DFT results

* LaCsSeTe in No. 160: BLYP elastic Debye temperature 163.5 K
* LaZn2GeC in No. 63: v2-sregTM density of states within about 0.2 eV of the Fermi level 0.419 states/eV per atom
* Sn2C13Si in No. 156: PET-OMat-S (machine-learned potential) lowest optical phonon at the zone centre (negative if imaginary) 44.55 cm⁻¹
* Na2CuSbS4 in Amm2, -3% biaxial strain in the (001) plane: HSE06 theoretical band gap 0.0 eV
* ordered Ta0.5Nb0.5S2 in No. 160: r2SCAN (remark: doubtful: it includes the strain energy of another functional's geometry) formation energy -1.2 eV per atom
* BaSmFe2O5 in No. 123: SevenNet-0 (machine-learned potential) lowest optical phonon at the zone centre (negative if imaginary) -155.4 cm⁻¹
* LaPt in No. 194: LDA volume 25 Å³ per atom
* MgCdZn2S4 in No. 160, -1.5% biaxial strain in the (0001) plane: PBEsol electron effective mass 0.18 electron masses
* ordered NaSe0.5S0.5 in No. 186: vdW-DF2 (remark: doubtful) hole mass (harmonic mean over directions) 0.769 m_e
* FeCo4Mn in No. 191: r2SCAN formation energy 0.1 eV per atom
* Cu2HgSiSeS2Te in Cm, +3% uniaxial strain along [001]: PBEsol (remark: doubtful: the gap is so narrow that the bands may be inverted) electron effective mass 0.10 electron masses
* ThBi in No. 166: PBEsol formation energy -0.3 eV per atom
* As2Se3 in Pnma: LDA hole mass (harmonic mean over directions) 0.735 m_e
* TaTiCo10 in No. 47: PBEsol+SOC density of states within about 0.4 eV of the Fermi level 1.105 states/eV per atom, largest spin moment on one atom 1.427 μB, largest orbital moment on one atom, in size 0.066 μB
* HfTa4C3N in Cm, +1% uniaxial strain along [100]: TPSS density of states within about 0.2 eV of the Fermi level 0.431 states/eV per atom
* ordered In0.8Ga0.2N in No. 82: PET-OMat-S (machine-learned potential) formation energy -0.1 eV per atom
* C20H16Br4FeS8Se8 in No. 2, +0.5% uniaxial strain along [010]: SOGGA magnetic moment 0.1 μB per atom
* rhombohedral Lu6MoO12 in R-3, -1% uniaxial strain along [0001]: PBEsol volume 13 Å³ per atom
* YPdAs2 in No. 129: PET-OMat-S (machine-learned potential) lowest optical phonon at the zone centre (negative if imaginary) 64.67 cm⁻¹
* CuPtNi2Al2 in No. 38, +1.6% uniaxial strain along [001], other dimensions held: r2SCAN+rVV10 density of states within about 0.2 eV of the Fermi level 0.415 states/eV per atom, energy relative to the unstrained cell 2.482 meV/atom, uniaxial stress, positive in tension 3.900 GPa
* PdIn8 in No. 139: MS-B86bl (remark: doubtful) density of states within about 0.2 eV of the Fermi level 0.453 states/eV per atom
* MoCo4Al5 in No. 123: PET-OMat-S (machine-learned potential) formation energy -0.5 eV per atom
* Hf6CoGa2 in No. 189, at 8 GPa: rSCAN density of states within about 0.2 eV of the Fermi level 0.977 states/eV per atom
* NaRuBiSbO6 in No. 146, +2.4% biaxial strain in the (0001) plane, other dimensions held: r2SCAN magnetic moment 0.1 μB per atom
* Cs2MgIBr3 in Immm, at 1.5 GPa: SevenNet-0 (machine-learned potential) volume 38 Å³ per atom
* C4H8CuN2O4 in No. 14, at 2 GPa: r2SCAN+D3(BJ) volume 8 Å³ per atom; vs lab value: C4H8CuN2O4 (P21/c) at ambient pressure: volume = 8.43 Å³/atom (298 K, diffraction)
* La4AgAuSi4 in No. 8: BEEF-vdW density of states within about 0.2 eV of the Fermi level 0.643 states/eV per atom
* ZnGa2SiO6 in No. 187, at 2 GPa: r2SCAN+D3(BJ) volume 10 Å³ per atom
* Cs2Rb2Hg2PAs in No. 6: optB86b-vdW density of states within about 0.2 eV of the Fermi level 0.218 states/eV per atom
* AgCuAuI2Br2 in No. 39: r2SCAN formation energy -0.3 eV per atom
* Ca7Sb3O2 in No. 139: MS-PBEl density of states within about 0.4 eV of the Fermi level 0.369 states/eV per atom
* CoAg in No. 166, at 8 GPa: PBEsol volume 13 Å³ per atom